DFT results

crystal	space group	case	theory	remark	result	experimental value
Hf2ZrCN2	P-3m1	neutral O interstitial, 24-atom cell	DFT (PBEsol)	-	electronic DOS in a window of about ±0.4 eV centered on the Fermi energy 0.193 states/eV per atom	-
Ge2SSe	P21/m	sheet, 3 layers	rev-vdW-DF2	-	harmonic mean of the directional hole effective masses 0.703 m₀	-
Ca1 O6 Sr1 Ti2	I-42m	point defect Pb_Sr, site fraction 1/4	rSCAN	doubtful: it includes the strain energy of another functional's geometry	energy of substitution 4.72 eV	-
MgAl4	R-3m	-	MEAM (force field)	-	cell volume per atom 17.8 Å^3/atom	-
B27 TiSi (010) surface	-	3.6 Å thick	DFT (PBE)	-	average nearest-neighbor distance ⟨d_NN⟩ 2.489 Å; film thickness t from the outermost nuclear positions 2.117 Å; shortest interatomic distance 2.400 Å	-
WMoS4	Pmma	sheet, 3 layers	PBE0@PBE	-	calculated minimum direct energy gap 2.801 eV	bulk WMoS4 (alloy, P63/mmc): smallest direct gap = 1.92 eV (80 K, reflectance)
Al5 Ga1 (100) surface	C2/m	6.0 Å thick	r2SCAN meta-GGA	-	work function 4.46 eV	-
H4 K2 Pt1	I4/mmm	-	DFT (PBEsol)	-	calculated band-gap energy 2.58 eV	-
N2 O1 Ti1 Zr1	Cc	-	HSE06+D3(BJ)-ATM	-	calculated maximum bandgap in the neighbourhood of the Fermi energy 2.756 eV; calculated HOMO-LUMO energy gap ΔE_HL 2.756 eV	-
TiSiC2	P3m1	As substituting for C (site 6 of 6), 1 in 24	DFT-LDA	doubtful: the moment doesn't fit the electron count, so bands are partly filled on this k-mesh	net spin magnetization integrated over the cell 0.536 Bohr magnetons; maximum local spin moment 0.066 Bohr magnetons	-
VSnSSe3	Cm	-	PBE+D3(BJ)	-	cell parameter a 12.97 Å; lattice constant b 3.518 Å; unit cell dimension c 6.563 Å; crystal density 5.574 g/cm^3; average nearest-neighbor distance ⟨d_NN⟩ 2.460 Å; cell angle beta (conventional cell) 119.2 °	-
Nb1 W1	Cmmm	-	PW91	-	electronic DOS in a window of about ±0.2 eV centered on the Fermi energy 0.578 states/eV per atom; average Fermi velocity 7.936 10⁵ m/s	-
Al3 Cu1 Gd1	I4mm	-	DFT (PBEsol)	-	calculated band-gap energy 0.00 eV	-
rock-salt InN	Fm-3m	(001) surface, 7.0 Å film	PW91	-	electronic DOS in a window of about ±0.2 eV centered on the Fermi energy 0.181 states/eV per atom	-
Hg3In	Pmmn	(100) surface, 8.5 Å film	DFT (PBE)	-	surface energy σ 0.18 J m⁻²	-
9R-ZnS (11-20) surface	-	5.8 Å thick	HSE06 hybrid DFT	-	electron affinity 3.08 eV	ZnS (phase not stated): electron affinity = 3.9 eV (300 K)
Bi2 Fe1 Mn1 O6	R3	-	DFT (PBEsol)	-	cell parameter a 5.492 Å; unit cell dimension c 13.41 Å; crystal density 8.882 g/cm^3; average nearest-neighbor distance ⟨d_NN⟩ 2.021 Å; mean interatomic distance between bismuth and its 6 nearest neighbouring atoms 2.402 Å	-
zinc-blende TaC (110) surface	-	10.2 Å thick	DFT (PBEsol)	-	electronic DOS in a window of about ±0.2 eV centered on the Fermi energy 0.422 states/eV per atom	-
Ti1 W7	Cmmm	-	EAM (force field)	-	cell volume per atom 16.1 Å^3/atom	-
Al6 As3 P2 Sb1	P31m	-	SCAN	-	electron band mass 0.31 m₀	-
YAuGe	P63mc	(11-20) surface, 4.5 Å film	DFT (PBE)	doubtful	electronic DOS in a window of about ±0.2 eV centered on the Fermi energy 0.321 states/eV per atom	-
Sc2Ta2GaAs	F222	(110) surface, 4.5 Å film	DFT (PBE)	-	calculated band-gap energy 0.00 eV	-
C1 Hf2 N2 Nb1	P3m1	point defect Zr_Hf (next to 6 N), site fraction 1/8	DFT (PBEsol)	-	electronic DOS in a window of about ±0.4 eV centered on the Fermi energy 0.293 states/eV per atom	-
Si2 W1	-	(0001) slab, ~9 Å thick, outermost Si replaced by Sn	r2SCAN meta-GGA	-	work function 3.64 eV	-
Fe7Co	Im-3m	neutral Fe vacancy (next to 8 Fe), 32-atom cell	DFT (PBEsol)	-	electronic DOS in a window of about ±0.4 eV centered on the Fermi energy 0.884 states/eV per atom; degree of spin polarisation around E_F 12.32 %; net spin magnetization integrated over the cell 68.91 Bohr magnetons; maximum local spin moment 2.467 Bohr magnetons	-
Mg2 S1 Se1 (11-20) surface	R3m	8.3 Å thick	DFT-LDA	doubtful: it includes the strain energy of another functional's geometry	surface energy σ 0.60 J m⁻²	-
O3 W1	Pm-3m	neutral point defect V_O, 32-atom cell, W-rich growth conditions	vdW-DF-C09	doubtful: it includes the strain energy of another functional's geometry	energy of formation 0.66 eV	-
CdZnSeTe	R3m	(11-20) surface, 15.3 Å film	r2SCAN meta-GGA	-	electron affinity 4.14 eV	-
Cs1 F4 H2 K1	I422	-	DFT-LDA	-	electron band mass 0.51 m₀	-
Zr3Te2S	R32	(10-10) surface, 7.4 Å film	HSE03	doubtful: the step to a band edge, which was taken from another method's bands, may not hold here	electron affinity 3.49 eV	-
Al1 Ga1 O3	R3c	neutral point defect V_O, relative to the pure elements, supercell of 40 atoms	DFT (PBEsol)	-	energy of formation 5.51 eV	-
Ca2 I1 N1 (11-20) surface	R-3m	3.8 Å thick	DFT (PBEsol)	-	electron affinity 1.95 eV	-